First-principles data

At the RPA@r²SCAN level, TiTa3N4 (space group P-6m2) (remark: doubtful: it includes the strain energy of another functional's geometry) shows a formation energy of -1.16 eV per atom.

At the HSE06 level, vanadium monoselenide (space group P63/mmc) (-0.8% biaxial strain in the (0001) plane) (remark: not the ground state) shows a lowest optical phonon at the zone centre (negative if imaginary) of 159.1 cm⁻¹.

According to rVV10, SnC2N2Te2 (space group P-1) has a formation energy of 0.32 eV per atom.

According to GGA-PBEsol, Nb2Al3 (space group Fdd2) has a density of states within about 0.2 eV of the Fermi level of 0.588 states/eV per atom.

According to PET-MAD-S 1.6 (machine-learned potential), MgSnAs2 (space group Pna21) has a shear modulus (Hill average) of 21.56 GPa, a Young's modulus (Hill average) of 56.80 GPa, a Poisson's ratio (Hill average) of 0.317, a longitudinal speed of sound in a polycrystal of 4.292 km/s, a transverse speed of sound in a polycrystal of 2.222 km/s and an elastic Debye temperature of 244.3 K.

According to HSE06, CdCo2P2 (space group I4/mmm) (+1.5% biaxial strain in the (100) plane) has a volume of 13.1 Å³ per atom.

According to r²SCAN+SOC, CsRb2TlCl6 (space group R3) has a theoretical smallest direct gap of 3.167 eV.

According to HSE06, ZnCuGaAl (space group Cmme) (remark: doubtful: it includes the strain energy of another functional's geometry) has a formation energy of -0.01 eV per atom.

At the HSE06 level, zinc telluride (space group P6422) (+4.5% shear strain between [0001] and [1-100]) (remark: without LO-TO splitting) shows a highest zone-center phonon frequency of 200 cm⁻¹. In experiments on unstrained ZnTe (zinc blende, F-43m), the highest zone-centre phonon is 177 cm⁻¹ (single crystal, 300 K, off-resonance Raman).

At the LDA level, BaMg2N2 (space group P-3m1) (at 6 GPa) shows a theoretical smallest direct gap of 1.149 eV.

At the HSE06 level, Ba2ZnO2Br2 (space group C2/m) (on the lattice of Sr2ZnO2Br2) shows a theoretical band gap of 5.61 eV.

According to LDA, KTl2TaSe4 (space group I-42m) has a theoretical band gap of 1.92 eV.

According to r²SCAN+D3(BJ), BePbSb2 (space group I-42d) has a volume of 28.9 Å³ per atom.

According to CAM-B3LYP+SOC, Al4PAsSb2 (space group R3m) (+3.6% shear strain between [1-100] and [11-20]) has a theoretical smallest direct gap of 3.544 eV, an energy relative to the unstrained cell of 4.833 meV/atom and a shear stress of 1.696 GPa.

At the GGA-PBEsol level, Mg2CdZn2Se5 (space group R3m) (remark: doubtful) shows a mean electronic relative permittivity of 6.317, a mean lattice thermal conductivity at 300 K of 5.127 W/(m K), a lattice thermal conductivity across the c axis at 300 K of 6.155 W/(m K), a lattice thermal conductivity along the c axis at 300 K of 3.070 W/(m K), a mean lattice thermal conductivity at 300 K with a single isotope of each element of 5.306 W/(m K) and a long-wavelength refractive index (mean over directions) of 2.513.

At the rSCAN level, PdInSb (space group P4/nmm) shows a density of states within about 0.2 eV of the Fermi level of 0.402 states/eV per atom.

According to r²SCAN+D3(BJ)+SOC, SrMgAgSn2 (space group I-4m2) (-1.5% uniaxial strain along [001]) has a density of states within about 0.2 eV of the Fermi level of 0.210 states/eV per atom, an energy relative to the unstrained cell of 1.649 meV/atom and a uniaxial stress, positive in tension of -1.268 GPa.

At the GGA-PBEsol level, Ag3SbTe3 (space group R3c) shows a shear modulus (Hill average) of 13.24 GPa, a Young's modulus (Hill average) of 35.87 GPa, an elastic constant C11 of 62.50 GPa, an elastic constant C12 of 40.19 GPa and an elastic constant C13 of 27.60 GPa.

At the Stillinger-Weber (force field) level, CdHg3TeSe3 (space group Cm) shows a volume of 29.4 Å³ per atom.

At the BLYP level, Zn6S2Te3Se (space group Cm) (remark: doubtful: it includes the strain energy of another functional's geometry) shows a formation energy of -0.59 eV per atom.

At the BEEF-vdW level, Hf2ZrTe3S2Se (space group Cm) shows a formation energy of -1.17 eV per atom.

According to GGA-PBEsol, Ag4Au2TaNbSe8 (space group P-4m2) has a bulk modulus of 29 GPa.

At the GGA-PBEsol level, VAu (space group P4/nmm) (on the lattice of TiAu) shows a density of states within about 0.2 eV of the Fermi level of 1.088 states/eV per atom, a spin polarisation near the Fermi level of 13.59 %, a largest spin moment on one atom of 0.574 μB, a Drude plasma energy (mean over directions) of 3.833 eV, a Drude plasma energy (in the basal plane) of 4.147 eV and a Drude plasma energy (along c) of 3.109 eV.

According to GGA-PBEsol, Cd2HgZn3S6 (space group P3m1) has an elastic Debye temperature of 253.7 K.